Calculated properties

With r2SCAN+rVV10, we obtain for CoGeO3 in R32 a highest spin magnetic moment among all atomic sites of 2.589 μB. As measured, CoGeO3 (C2/c) has an ordered moment of 2.86 μB (single crystal, for Co, 3 K, single-crystal neutron diffraction).
Calculations on Cr3Ge in Pm-3n (-4.5% biaxial strain in the (111) plane) with DFT (r2SCAN) yield a unit-cell parameter a of 4.463 Å, a density ρ of 8.582 g cm⁻³, a nearest-neighbor distance averaged over all atoms of 2.286 Å, a shortest Ge–X distance (X in the first shell) of 2.448 Å, a longest Ge–X distance (X = first-shell neighbor) of 2.541 Å and an out-of-plane strain ε_⊥ for the (111) orientation of 3.725 %. When unstrained Cr3Ge (cubic, Pm-3n) is measured, the density is 7.28 g/cm³. When unstrained Cr3Ge (β-W type, Pm-3n) is measured, a = 4.623 Å.
With hybrid DFT (HSE06), we obtain for Hf3Zr3CoSb2 in P-62m a theoretical band-gap energy of 0.00 eV.
Calculations on RuAl2 intermetallic in Fm-3m, no. 225 (cell parameters taken from PtAl2) with MACE-MPA-0 (machine-learned potential) yield a bulk modulus B of 108 GPa.
Calculations on O in C2/c, no. 15 with DFT-LDA yield a mean atomic volume of 10.5 Å3/atom.
With DFT (r2SCAN), we obtain for the manganese iridium nitride Mn2IrN in P-6m2, no. 187 a unit-cell parameter a of 2.652 Å, a cell parameter along the c axis of 6.596 Å, a density ρ of 13.07 g cm⁻³ and a nearest-neighbor distance averaged over all atoms of 2.112 Å.
With DFT (r2SCAN), we obtain for the zirconium platinum nickel germanide Zr2PtNiGe2 in R3m, no. 160 a C13 of 97.63 GPa, a C33 of 263.7 GPa, a C44 of 72.32 GPa, a ν (Hill average) of 0.291, a polycrystalline longitudinal sound velocity of 5.318 km s⁻¹ and a polycrystalline shear wave velocity of 2.886 km s⁻¹.
With DFT-LDA, we obtain for Cs4HfO4 in C2/m an electron effective mass of 0.57 mₑ.
With rVV10, we obtain for C12H8Br2AuN4 in P-1, no. 2 a mean atomic volume of 12.6 Å3/atom.
Calculations on Y3CoZn2 in P4/mmm with MS-B86bl yield a spin polarization P close to the Fermi level of -9.90 % and a highest spin magnetic moment among all atomic sites of 1.459 μB.
With DFT (r2SCAN), we obtain for the titanium niobium carbide Ti2Nb2C3 in R-3m, no. 166 a unit-cell parameter a of 3.108 Å, a cell parameter along the c axis of 29.87 Å, a density ρ of 6.330 g cm⁻³ and a nearest-neighbor distance averaged over all atoms of 2.148 Å.
Calculations on C5H3BrN2Se2 in P1 (at 4 GPa) with rVV10 yield a harmonic mean of the directional hole effective masses of 1.208 mₑ.
With SevenNet-0 (machine-learned potential), we obtain for YSiO in R-3m a frequency of the lowest Γ-point optical mode (negative values denote imaginary frequencies) of 101.9 cm^-1.
With DFT (PBEsol), we obtain for Ba2HfGeO6 in P4/mmm, no. 123 (-1% uniaxial strain parallel to [100]) a cell parameter along the c axis of 7.925 Å, a density ρ of 7.885 g cm⁻³, a nearest-neighbor distance averaged over all atoms of 2.126 Å, a shortest O–X distance (X in the first shell) of 1.860 Å, a longest O–X distance (X = first-shell neighbor) of 2.045 Å and an average lateral strain of 0.233 %.
Calculations on Ba2CdB2O6 in R-3m with vdW-DF-cx (remark: without LO-TO splitting) yield a highest Γ-point phonon frequency of 1189 cm^-1.
With hybrid DFT (HSE06), we obtain for the barium vanadium oxide Ba3V2O6 in I4/mmm, no. 139 a highest spin magnetic moment among all atomic sites of 1.784 μB.